1. Mo3Zn3N (space group Fd-3m): r2SCAN E_form -0.23 eV/atom
2. Rb2SnP2 (space group Ibam): r²SCAN+rVV10 magnetization M 0.00 μB per atom
3. Bi2MgMnO6 (space group P21/c): r²SCAN+U theoretical energy band gap 1.76 eV
4. eta-TiNi₃: r2SCAN volume 11.4 Å3/atom; vs observed: volume 11.67 Å³/atom (diffraction)
5. monoclinic Zr₄Zn₂O(001) surface (space group C2/m, No. 12): PBEsol surface energy 1.82 J/m²
6. phe-beryllium phosphorus nitride: HSE06 magnetization M 0.00 μB per atom
7. orthorhombic LaScO3 (space group Pnma), (100) surface: r2SCAN valence band maximum below the vacuum level 5.81 eV
8. CuCd2InSe4 (space group I-42m), (110) surface: r2SCAN surface energy 0.39 J/m²
9. orthorhombic Sc₄PSe₃ (space group Cmmm, No. 65): r²SCAN, for the best-conducting or the mean polarisation (remark: above a zero of ε1 at 1.96 eV that is too damped to count) lowest plasmon energy for the most conductive or the average polarisation 18.21 eV
10. monoclinic WGeAs(20-1) surface (space group C2/m, No. 12): r2SCAN surface energy 1.10 J/m²
11. NiAs-type CuSn: r2SCAN E_form 0.01 eV/atom
12. RaSiO3 (space group R-3m): HSE06 theoretical smallest valence-to-conduction band separation at the same k-point 4.88 eV